DFT results

tetragonal BiOBr [P4/nmm] by HSE06+D3 → calculated band-gap energy 3.0 eV; vs expt.: band gap 2.7 eV (matlockite, approximate value)
Y4Ge3SiO14 [R-3m] by DFT-r2SCAN → calculated band-gap energy 4.3 eV
h-MgO by DD-r2SCANH → calculated band-gap energy 7.1 eV; vs expt.: MgO (Fm-3m): band gap 7.7 eV (approximate)
ThNI [No. 129] by DFT-HSE06 → calculated band-gap energy 3.6 eV
CsBePO<sub>4</sub> [No. 186] by DFT-r2SCAN → calculated band-gap energy 6.3 eV
LuO(OH) [P21/m] by DFT-HSE06 → calculated band-gap energy 5.6 eV
Li<sub>2</sub>PbZnO<sub>4</sub> [No. 82] by DD-r2SCANH with spin-orbit coupling → calculated band-gap energy 3.2 eV
Mg<sub>2</sub>Sn [No. 189] by DFT-r2SCAN → calculated band-gap energy 0.0 eV; vs expt.: Mg2Sn (Fm-3m): band gap 0.33 eV (0 K, indirect)
Li<sub>2</sub>CdSe<sub>2</sub> [No. 115] by GW (G0W0 from r2SCAN) → calculated band-gap energy 3.1 eV
HfTiSe [P4/nmm] by r2SCAN+rVV10 → calculated band-gap energy 0.0 eV
PtIrCl<sub>8</sub> [No. 12] by DFT-HSE06 → calculated band-gap energy 2.0 eV
4H-SnS<sub>2</sub> [No. 186] by DFT-HSE06 → calculated band-gap energy 2.1 eV; vs expt.: band gap 2.22 eV (4-layer polytype, optical absorption)
Ba<sub>2</sub>Se<sub>2</sub>S [No. 109] by DFT-HSE06 → calculated band-gap energy 1.6 eV
HfAuGa [P-6m2] by DFT-r2SCAN → calculated band-gap energy 0.0 eV
AcPtInSn<sub>2</sub> [No. 129] by DFT-r2SCAN → calculated band-gap energy 0.0 eV
UNbO5F [P-1] by DFT-HSE06 → calculated band-gap energy 3.8 eV
Bi<sub>2</sub>O<sub>2</sub>S [No. 58] by r2SCAN+D4 → calculated band-gap energy 1.2 eV
Ca<sub>3</sub>Pd<sub>4</sub>Si<sub>4</sub> [No. 139] by DFT-r2SCAN → calculated band-gap energy 0.0 eV
Rb<sub>4</sub>K<sub>4</sub>I<sub>7</sub>Br [No. 215] by r2SCAN+rVV10 → calculated band-gap energy 4.1 eV
MgSnI<sub>4</sub> [No. 164] by DFT-HSE06 → calculated band-gap energy 2.7 eV
YGeCl<sub>5</sub> [No. 11] by r2SCAN+D4 → calculated band-gap energy 4.3 eV
Cs<sub>2</sub>S [No. 164] by HSE06+D3 → calculated band-gap energy 2.9 eV
SmPtCu4 [F-43m] by DFT-r2SCAN (remark: 4f levels left out) → calculated band-gap energy 0.0 eV
BaIrIn [P4/nmm] by DFT-PBE → calculated band-gap energy 0.0 eV
KIO3 [R3c] by DD-RSH-CAM with spin-orbit coupling → calculated band-gap energy 5.5 eV; vs expt.: KIO3 (P1): optical gap 4.02 eV (single crystal, 298 K, optical absorption edge)
Rb<sub>2</sub>CdO<sub>2</sub> [No. 60] by DFT-HSE06 → calculated band-gap energy 2.7 eV
Cd3SiO5 [P4/nmm] by DFT-r2SCAN → calculated band-gap energy 1.6 eV
InOF [No. 166] by r2SCAN+rVV10 → calculated band-gap energy 2.3 eV
RaSeS [P-1] by DFT-HSE06 → calculated band-gap energy 1.8 eV
CsSnCl3 [R3m] by r2SCAN+rVV10 → calculated band-gap energy 1.4 eV; vs expt.: CsSnCl3 (phase not stated): band gap 2.8 eV
2H-CdI<sub>2</sub> by DD-RSH-CAM with spin-orbit coupling → calculated band-gap energy 3.8 eV; vs expt.: band gap 3.48 eV (an indirect gap, at 77 K, by optical absorption, on a single crystal)
CsTaV<sub>2</sub>O<sub>8</sub> [No. 11] by DFT-HSE06 → calculated band-gap energy 4.2 eV